Calculated properties

Within r2SCAN+rVV10, tetragonal Zn2AuAlS4 (space group I-42m) is found to have a volume per atom of 19.9 A^3/atom.
Within r2SCAN, Hf2Zr3N4 (space group P-3m1) is found to have a volume per atom of 13.2 A^3/atom.
Within HSE06+D3, tetragonal ordered ZnTe0.5Se0.5 (space group I-42d) is found to have a volume per atom of 24.7 A^3/atom.
Y3MoO6 (space group R-3) was studied in r2SCAN+U, where its volume per atom equals 14.2 A^3/atom.
orthorhombic DyCoSi (space group Pnma) was studied in r2SCAN, where its volume per atom equals 16.5 A^3/atom. When it is measured, the volume is 16.86 Å³/atom (diffraction).
Within r2SCAN, cubic LaPd3S4 (space group Pm-3n) is found to have a volume per atom of 19.4 A^3/atom.
Within r2SCAN, CaAl2S4 (space group Fddd) is found to have a volume per atom of 21.9 A^3/atom.
tetragonal VNi47Ge16 (space group I4/mmm) was studied in PBEsol, where its volume per atom equals 11.0 A^3/atom.
tetragonal MgRhSn4 (space group I4/mcm) was studied in r2SCAN, where its volume per atom equals 22.4 A^3/atom.
C14 FeBe2 (space group P63/mmc) was studied in r2SCAN, where its volume per atom equals 8.6 A^3/atom. Measurements on FeBe2 (P63/mmc) find a volume of 8.84 Å³/atom (diffraction).
tetragonal Zn3BeO4 (space group I-42m) was studied in r2SCAN, where its volume per atom equals 10.3 A^3/atom.
Within r2SCAN+rVV10, monoclinic LaBiO3 (space group C2/c) is found to have a volume per atom of 18.7 A^3/atom.
Y16CuRu15O48 (space group P-1) was studied in r2SCAN, where its volume per atom equals 11.4 A^3/atom.
orthorhombic Pb8Ti7SnO32 (space group Fmm2) was studied in HSE06, where its volume per atom equals 12.1 A^3/atom.
Y6MnBi2 (space group P-62m) was studied in r2SCAN+rVV10, where its volume per atom equals 28.8 A^3/atom.
tetragonal Hf3In4 (space group P4/mbm) was studied in r2SCAN, where its volume per atom equals 23.2 A^3/atom.
Within r2SCAN+rVV10, monoclinic cadmium orthotellurate is found to have a volume per atom of 12.4 A^3/atom.
Within r2SCAN, triclinic Cu8HfTi15O40 (space group P1) is found to have a volume per atom of 10.6 A^3/atom.
AgPS3 (space group C2/m) was studied in r2SCAN+rVV10, where its volume per atom equals 21.0 A^3/atom. In experiments on it, the volume is 21.13 Å³/atom (diffraction).
cubic Y4GaSe3 (space group Pm-3m) was studied in r2SCAN+rVV10, where its volume per atom equals 24.1 A^3/atom.
tetragonal tetrapalladium sulfide (Pd4S) (space group P-42_1c) was studied in r2SCAN+rVV10, where its volume per atom equals 14.7 A^3/atom.
Within r2SCAN, cubic Mg16GaAl12 (space group I-43m) is found to have a volume per atom of 19.7 A^3/atom.
Within r2SCAN+rVV10, trigonal Sc2MoO6 (space group P321) is found to have a volume per atom of 11.5 A^3/atom.
monoclinic HfMoSb4 (space group Cm) was studied in r2SCAN+rVV10, where its volume per atom equals 22.8 A^3/atom.